O2 Si1 (space group C2), -1.6% isotropic strain within the (010) plane | HISS | theoretical band gap 8.54 eV; vs measured: unstrained O2 Si1 (amorphous): band gap = 9.1 eV
Ga₂AlN₃ (gallium aluminum nitride) (space group I4̄m2), +1.6% axial strain along [110] at fixed cross-section | DFT (LDA) | theoretical band gap 2.43 eV; vs measured: Ga2AlN3 (alloy, P63mc): band gap = 4.09 eV (film, photoluminescence peak)
BaGaSi (barium gallium silicide) (space group P6̄m2), same cell size and shape as BaCuSi | DFT (PBEsol) | theoretical band gap 0.00 eV
CaZrN₂ (calcium zirconium nitride) (space group R3̄m), +1% isotropic strain within the (0001) plane | DFT (r2SCAN) | theoretical band gap 0.88 eV
Ti6PdAg (space group Pm-3) | hybrid DFT (HSE06) | theoretical band gap 0.00 eV
Co4Ni3Pt3Cu2 (space group I4/mmm) | optB88-vdW | theoretical band gap 0.00 eV
Cu₂HgO₄ (copper mercury oxide) (space group I4₁/amd), same cell size and shape as Cu₂ZnO₄ | DFT (LDA) (remark: doubtful: the gap is so narrow that the bands may be crossed or inverted) | theoretical band gap 0.06 eV
S5 Se1 Sn3 (space group P3m1), same cell size and shape as V₃S₅Se | HSE06+D3(BJ) | theoretical band gap 0.00 eV
In4 P4 S1 Zn1 (space group R3m) | hybrid DFT (HSE06) | theoretical band gap 1.37 eV
In4 N1 P3 (space group R3m), +1% isotropic strain within the (0001) plane | hybrid DFT (HSE06) | theoretical band gap 0.00 eV
Ge1 Si2 (space group Imma), under 6 GPa | N12-SX | theoretical band gap 1.03 eV
intermetallic ScPd₂Al₃ (space group P6/mmm) | HSE03 | theoretical band gap 0.00 eV